formula & symmetry & system & method & remark & maximum zone-center phonon frequency (no LO-TO splitting) [cm^-1] & measured \\
\hline
MnCuPd2 & Pmmm & - & PET-OMat-S (machine-learned potential) & not the ground state; without LO-TO splitting & 214 & - \\
trigonal Al₂InGa₃As₆ & P31m & +1.6% (0001) biaxial strain & DFT (r2SCAN) & without LO-TO splitting & 351 & - \\
rhombohedral Ag₂Ge₂O₃ & R3̄m & under 6 GPa pressure & DFT (PBEsol) & without LO-TO splitting & 694 & - \\
CuI & - & atomically thin sheet & DFT (PBE) & without LO-TO splitting & 161 & - \\
trigonal Sn₃SSe₂ & P3̄m1 & under 3 GPa pressure & vdW-DF-C09 & without LO-TO splitting & 214 & - \\
rhombohedral Hf₂ZrTi₂N₅ & R3̄m & - & MACE-MPA-0 (machine-learned potential) & without LO-TO splitting & 494 & - \\
orthorhombic MgCdSSe & Pmm2 & - & DFT (PBEsol) & without LO-TO splitting & 332 & - \\
orthorhombic SrMgHfPbO₆ & Pmm2 & - & SevenNet-0+D3(BJ) (machine-learned potential) & without LO-TO splitting & 756 & - \\
Ba2TiNbO6 & P4/mmm & - & MACE-MPA-0 (machine-learned potential) & without LO-TO splitting & 463 & - \\
zinc blende GaAs & - & +1% [110] uniaxial strain & bond-order (force field) & without LO-TO splitting & 304 & unstrained GaAs (F-43m): highest zone-centre phonon = 269 cm⁻¹ (far-infrared ellipsometry) \\
hcp Ti & - & +1% (0001) biaxial strain & MEAM (force field) & without LO-TO splitting & 216 & - \\
tetragonal BaSrHfTiO₆ & P4₂/mmc & - & DFT (PBEsol) & without LO-TO splitting & 849 & - \\